Task: estimate the SevenNet-l3i5 (machine-learned potential) result for ZrAl₂BaO₆ in R32, rhombohedral.
Answer: volume 11.1 A^3/atom

Q: What does BLYP give for cubic perovskite NbSrO₃ in Pm3̄m, cubic?
A: The volume is 13.8 A^3/atom.
Measurements on NbSrO3 (Pnma) find a volume of 13.07 Å³/atom (diffraction).

Task: estimate the SevenNet-l3i5 (machine-learned potential) result for CoTiLu₂O₆ in Fm3̄m, cubic.
Answer: volume 11.0 A^3/atom

Q: What does GFN1-xTB (tight binding) give for ordered GaP₀.₅As₀.₅ in Pmc2₁, orthorhombic (+2.4% uniaxial strain along [010])?
A: The volume is 23.5 A^3/atom.

Task: estimate the MACE-MPA-0 (machine-learned potential) result for Fe₅MnSe₆ in P3̄m1, trigonal.
Answer: volume 16.4 A^3/atom

Q: What does DFT (PBE) give for Al₂Co₄NbTi in P4̄m2, tetragonal (+1% biaxial strain in the (001) plane)?
A: The volume is 13.0 A^3/atom.

Task: estimate the r²SCAN+rVV10 result for Mo₂PS₂ in R3̄m, rhombohedral.
Answer: volume 16.6 A^3/atom

Task: estimate the DFT (r2SCAN) result for ordered Sn₀.₅Ge₀.₅ in R3̄m, rhombohedral (-4.5% biaxial strain in the (11-20) plane).
Answer: volume 27.6 A^3/atom

Q: What does DFT (PBEsol) give for CoMgO₂ in R3̄m, rhombohedral?
A: The volume is 9.2 A^3/atom.

Task: estimate the PET-OMat-S (machine-learned potential) result for rhombohedral bismuth ferrite in R3c, rhombohedral (at 7.5 GPa).
Answer: volume 12.1 A^3/atom
Measurements on BiFeO3 (R3c) at ambient pressure find a volume of 12.46 Å³/atom (298 K, diffraction).

Task: estimate the non-SCC DFTB+LJ (tight binding) result for SiC₇ in P4̄3m, cubic.
Answer: volume 7.3 A^3/atom

Task: estimate the MACE-MPA-0 (machine-learned potential) result for GeC3O8 in C2.
Answer: volume 9.4 A^3/atom